cuprostibite (Cu2Sb), (001) surface plane, d_slab = 18.5 Å | PBE+D3(BJ) | WF 4.4 eV
YCaPS [Pmmm], neutral Ca vacancy, 32-atom supercell, -1.6% in-plane biaxial strain, (100)-oriented in the ordered crystal's frame | PBEsol | density of states within about 0.4 eV of the Fermi energy 0.227 states/eV per atom
LaMnSi2 [Cmcm], Gd substituting for La, under -1% of biaxial strain in the (010) plane, 1 in 8 | PBEsol | substitutional energy -0.2 eV
NbYO4 [P2/c], (001) surface plane, d_slab = 7.9 Å | PBE | CBM depth below vacuum 3.5 eV
wurtzite ZnTe [P63mc] | HSEsol | calculated smallest direct gap 1.928 eV [measured: ZnTe (P63mc): band gap 2.3 eV (nanostructure, micro-photoluminescence of single nanowires at room temperature)]
Ti3CN2 [P-3m1] | PBE | V/N 10 Å^3/atom
RbCsBrI [I4/mmm] | PBEsol | low-frequency dielectric constant 9
AlScN2 [Cm], (010) surface plane, d_slab = 15.4 Å | PBEsol | nearest-neighbor distance averaged over all atoms 1.920 angstrom | film thickness (nucleus to nucleus) 13.93 angstrom | separation of the closest pair of atoms 1.827 angstrom
MoNb2WO10 [P-4m2] | PBEsol | density of states within about 0.4 eV of the Fermi energy 0.291 states/eV per atom
TiHfS4 [P2/m], 2D form, layer count 2 | r2SCAN | ionisation energy 6.4 eV
InSe [Pnnm], (001) surface plane, d_slab = 4.1 Å | HSE06@PBE | calculated smallest direct gap 1.920 eV [measured: bulk InSe (rhombohedral, R3m): smallest direct gap 1.35 eV]
HgPt2Te3 [P-3m1] | optB88-vdW | V/N 26 Å^3/atom
Al3BN4 [P-43m] | revPBE | formation energy per atom -1.0 eV/atom
AlCuTi [P3m1] | PET-OMAD-S (machine-learned potential) | formation energy per atom -0.1 eV/atom
Cu3Sb, film, in (100) orientation,, ≈9-Å-thick layer | LDA | density of states within about 0.2 eV of the Fermi energy 0.264 states/eV per atom
MoWO6 [P4mm], Ta-for-W substitution, substitution level 1/4 | PET-OMAD-S (machine-learned potential) | substitutional energy -0.8 eV
CuNiSb2 [P-3m1], (11-20) surface plane, d_slab = 8.1 Å | r2SCAN | nearest-neighbor distance averaged over all atoms 2.512 angstrom | film thickness (nucleus to nucleus) 6.091 angstrom | separation of the closest pair of atoms 2.472 angstrom
BN [P-6m2], 2D form, layer count 2 | rev-vdW-DF2 | nearest-neighbor distance averaged over all atoms 1.450 angstrom | distance between the outermost atomic planes 3.300 angstrom | average interlayer spacing 3.300 angstrom
TaNb3P4 [Pmm2], Hf substituting for Nb (site 3 of 3), under -1.2% of biaxial strain in the (010) plane ({100} on the underlying tetragonal axes), 1 in 12 | PBEsol | substitutional energy 0.0 eV
SnCSi10 [Cm] | PBE | density 2.913 g/cm^3 | nearest-neighbor distance averaged over all atoms 2.240 angstrom | lattice parameter a 19.72 angstrom | b-axis lattice constant 3.763 angstrom | length of lattice vector c 6.322 angstrom | ∠(a, c) of the conventional cell 90.33 degrees
GaInO3 [R32] | HSE06 | calculated band gap 3.0 eV [measured: GaInO3 (β-Ga2O3 type, C2/m): band gap 3.3 eV (approximate)]
TiTaSi2 [Cmmm], (100) surface plane, d_slab = 7.1 Å | PW91 (remark: doubtful: it includes the strain energy of another functional's geometry) | surface energy per unit area 1.9 J/m²
TaNb2CN2 [P3m1], Bi substituting for Nb (next to 6 N), 1 in 8 | LAK | density of states within about 0.4 eV of the Fermi energy 0.380 states/eV per atom
CsLi3S2 [P-3m1] | PBE | average electron effective mass 0.44 m₀
GaInS3 [R3c] | PET-OMat-S (machine-learned potential) | formation energy per atom -0.5 eV/atom
AlInSc3N5 [R3m], neutral N vacancy (site 5 of 5), 30-site supercell, all Δμ = 0 relative to the elemental phases | r2SCAN (remark: doubtful: it includes the strain energy of another functional's geometry) | energy of formation 4.0 eV
IrO2 [P42/mnm], (100) surface, 9.0 Å film | PBEsol | WF 6.3 eV
MoWS3Se, Sc-for-Mo substitution in a sheet, 25% Sc-doped | PBEsol (remark: doubtful: the moment doesn't fit the electron count, so bands are partly filled on this k-mesh) | total spin magnetic moment of the cell 0.538 μB | largest atomic spin magnetic moment 0.086 μB
In4Tl4ICl3Br4 [I4mm] | LDA | calculated band gap 0.9 eV
WMoTe4 [P-6m2], neutral Te-on-Mo antisite, 24-atom cell, from the pure elements | rev-vdW-DF2 | energy of formation 3.2 eV
Li2CdZnP2 [R3m], (11-20) surface, 4.2 Å film | PBE | ionisation energy 4.2 eV
cooperite (PtS), (101) surface plane, d_slab = 12.1 Å | PBEsol | ionisation energy 5.4 eV